Simulation summary

Compound; Symmetry; Theory; Remark; Result; expt.
MgFe₂O₄; #74; PBE0; -; "isotropic shear modulus 86.3 GPa; polycrystalline Young's modulus E 224 GPa; isotropic Poisson's ratio 0.300"; MgFe2O4 (alloy, Fd-3m): shear modulus 80.1 GPa (ultrasonics at 300 MPa)
orthoferrite SmFeO₃; #62; PBE; "in its own antiferromagnetic order; 4f moments left out"; magnetic moment 0.00 μB/atom; saturation moment per atom 0.0082 μB (orthoferrite, in a saturating field, weak ferromagnetic moment of canted antiferromagnet)
hexagonal close-packed Ru; -; AM05; -; incompressibility 353 GPa; bulk modulus 320.8 GPa (300 K)
AlOCl; #59; PBE+D3; -; atomic volume 15.0 Å³/atom; volume 16.71 Å³/atom (diffraction)
wurtzite InN; P63mc; r2SCANh; -; ΔHf -0.10 eV per atom; formation enthalpy -21 kJ/mol (wurtzite, 298 K)
Hf2InC MAX phase; P63/mmc; LAK; -; "lattice parameter along the a axis 3.344 Å; c lattice constant 15.018 Å"; a = 3.3, c = 14.73 Å (MAX phase)
PbHfO3; Pbam; r2SCAN; -; ΔHf -2.76 eV per atom; -
Cd3As2; I41/acd; HSE06+D3; -; atomic volume 24.7 Å³/atom; volume 25.36 Å³/atom (100 K, diffraction)
wurtzite BeO; -; rev-vdW-DF2; -; incompressibility 214 GPa; bulk modulus 220 GPa (room temperature or extrapolated to static limit)
BaSm₂ZnO₅; #62; RPBE; -; ΔHf -2.62 eV per atom; -
Cr₂GaC; #194; optB88-vdW; -; "lattice parameter along the a axis 2.885 Å; c lattice constant 12.461 Å"; a = 2.885, c = 12.606 Å (295 K, powder XRD)
Zr₂SnC MAX phase; -; vdW-DF3-opt2; -; incompressibility 136 GPa; -